At the PBEsol+SOC level, orthorhombic Co1 Mo1 Si1 (space group Pnma, No. 62) shows a near-Fermi-level density of states (DOS, window half-width ≈ 0.4 eV) of 0.832 states/eV per atom.

According to HSE06+D3(BJ), trigonal Pt1 Se6 Sn1 Ti1 (space group P3m1, No. 156) (+2% uniaxial strain along [1-100], other dimensions held) (remark: doubtful) has a calculated energy band gap of 0.35 eV.

At the PET-OMAD-S (machine-learned potential) level, tetragonal Bi1 Hf1 Sc1 (space group I4/mmm, No. 139) shows a GH of 34.96 GPa, a Hill-averaged Young's modulus of 91.60 GPa, a stiffness matrix element C11 of 113.4 GPa, a stiffness matrix element C12 of 73.12 GPa, a stiffness matrix element C13 of 50.41 GPa and a stiffness matrix element C33 of 150.1 GPa.

According to HSE06, tetragonal Cd1 K2 Si1 Te4 (space group I-42m, No. 121) (I-42m order with 100% unlike pairs) has a calculated energy band gap of 1.91 eV.

At the SCAN0 level, orthorhombic ordered In0.6Ga0.4P0.6Sb0.4 (space group Imm2, No. 44) shows a calculated minimum direct energy gap of 1.172 eV.

According to TM, cubic Ga1 Mo4 Se4 Te4 (space group F-43m, No. 216) (-1.5% biaxial strain in the (001) plane) (remark: doubtful: the smearing may have much effect on the result) has a net magnetization of 0.07 Bohr magnetons per atom.

At the SevenNet-0 (machine-learned potential) level, NiAuIn (space group Imma) (+1.6% uniaxial strain along [010]) shows an elastic strain energy of 0.825 meV per atom and a σ (uniaxial, tension positive) of 0.905 GPa.

According to optB88-vdW, NbCo2 (space group P63/mmc) has a near-Fermi-level density of states (DOS, window half-width ≈ 0.4 eV) of 1.509 states/eV per atom, a spin polarisation of the electronic states near the Fermi level of -0.29 % and a largest single-site spin moment (m_max) of 0.031 μB.

According to vdW-DF2, matlockite-type bismuth(III) oxybromide has a volume per atom of 23.7 Å3/atom. As measured, it has a volume of 20.64 Å³/atom (diffraction).

According to MS1, MgIrZn2O6 (space group R3) (at 10 GPa) has a near-Fermi-level density of states (DOS, window half-width ≈ 0.2 eV) of 0.599 states/eV per atom.

According to PBEsol, bcc Fe (space group Im-3m) (+2% biaxial strain in the (110) plane) has a net magnetization of 2.15 Bohr magnetons per atom. When unstrained Fe (Im-3m) is measured, the saturation moment per atom is 2.22 μB (ground state).

At the optB88-vdW level, rhombohedral Al4 Pt2 W1 (space group R-3m, No. 166) shows a near-Fermi-level density of states (DOS, window half-width ≈ 0.4 eV) of 0.605 states/eV per atom.

According to optB86b-vdW, orthorhombic Pb1 Si1 Y2 (space group Amm2, No. 38) has a heat of formation of -0.62 eV atom⁻¹.

At the MACE-MPA-0 (machine-learned potential) level, tetragonal Hf1 Nb1 S8 Zr2 (space group I4/mmm, No. 139) shows a GH of 12.97 GPa, a Hill-averaged Young's modulus of 37.35 GPa, a stiffness matrix element C11 of 163.6 GPa, a stiffness matrix element C12 of 73.97 GPa, a stiffness matrix element C13 of 73.67 GPa and a stiffness matrix element C33 of 161.8 GPa.

According to PET-OMat-S (machine-learned potential), tetragonal Ca2 Ni3 P4 Pt1 (space group P-4m2, No. 115) has a lowest optical-branch frequency at the BZ center (negative for an imaginary mode) of 78.35 1/cm.

At the PET-OMat-S (machine-learned potential) level, Mg3Y4Ga (space group P4/mmm) shows a GH of 23.77 GPa, a Hill-averaged Young's modulus of 60.51 GPa, a stiffness matrix element C11 of 59.44 GPa, a stiffness matrix element C12 of 38.70 GPa, a stiffness matrix element C13 of 37.13 GPa and a stiffness matrix element C33 of 55.13 GPa.

At the r2SCAN level, orthorhombic Ag1 Al8 Ir1 Ni2 Rh4 (space group Imm2, No. 44) shows a D_calc of 8.167 g cm⁻³, a ⟨dNN⟩ of 2.548 Å, an a-axis lattice constant of 5.845 Å, a b-axis lattice constant of 8.511 Å, a c-axis length of 8.542 Å and a mean distance d_avg of the 8 nearest atoms from the Ag site of 2.627 Å.

According to PET-MAD-S 1.6 (machine-learned potential), tetragonal N4 Nb1 Ti1 V2 (space group P4/mmm, No. 123) (+2% biaxial strain in the (110) plane, other dimensions held) has an elastic strain energy of 15.79 meV per atom and an average in-plane normal stress (+ tensile, − compressive) of 12.72 GPa.

According to GW (G0W0 from PBE), monoclinic C5H4Br2OS2 (space group C2/c, No. 15) (at 1 GPa) has a calculated minimum direct energy gap of 4.135 eV.

According to r2SCAN, orthorhombic ordered NbW0.5Mo0.5O4 (space group Cmmm, No. 65) has a volume per atom of 11.6 Å3/atom.

According to PET-OMat-S (machine-learned potential), tetragonal C1 Cl6 Sr6 Te1 (space group P4/mmm, No. 123) has a lowest optical-branch frequency at the BZ center (negative for an imaginary mode) of -115.5 1/cm.

According to HSE06, monoclinic Mn2 Nb1 Te6 (space group C2/m, No. 12) has a net magnetization of 0.55 Bohr magnetons per atom.

At the PBEsol level, Sn3GeSe4 (space group R3m) (-0.5% uniaxial strain along [0001]) shows a volume per atom of 25.8 Å3/atom.

At the PET-MAD-S 1.6 (machine-learned potential) level, monoclinic As2 B5 P3 (space group C2, No. 5) shows a K0 of 155 GPa.

According to r2SCAN, cubic Al1 Fe1 Ru2 (space group Fm-3m, No. 225) (spins up-up-down-down) has a net magnetization of 0.00 Bohr magnetons per atom.

At the HSE06 level, orthorhombic Cl1 Fe1 O4 W1 (space group Pmmn, No. 59) (spins up-up-down-down) shows a calculated energy band gap of 3.48 eV.

According to vdW-DF3-opt1, MgRuAl (space group Amm2) (on the lattice of MgRuGa) has a calculated energy band gap of 0.00 eV.

At the PBEsol level, tetragonal Cu2 Fe1 Ga1 Se4 (space group I-42m, No. 121) shows a near-Fermi-level density of states (DOS, window half-width ≈ 0.2 eV) of 0.549 states/eV per atom, a spin polarisation of the electronic states near the Fermi level of -16.50 % and a largest single-site spin moment (m_max) of 3.106 μB.

At the PBEsol level, tetragonal Br1 Fe3 O8 Pb4 (space group P4/mmm, No. 123) (at 3 GPa) shows a volume per atom of 13.9 Å3/atom.

According to LDA, monoclinic C3 Ta2 V1 W1 (space group Cm, No. 8) has a near-Fermi-level density of states (DOS, window half-width ≈ 0.2 eV) of 0.352 states/eV per atom.

At the PBEsol level, PdSe2 (space group Pa-3) (at 4 GPa) shows a near-Fermi-level density of states (DOS, window half-width ≈ 0.4 eV) of 0.553 states/eV per atom.

According to PBEsol, Ca3Fe2CuO8 (space group Pmmm) has a near-Fermi-level density of states (DOS, window half-width ≈ 0.4 eV) of 0.242 states/eV per atom, a spin polarisation of the electronic states near the Fermi level of -37.82 % and a largest single-site spin moment (m_max) of 2.482 μB.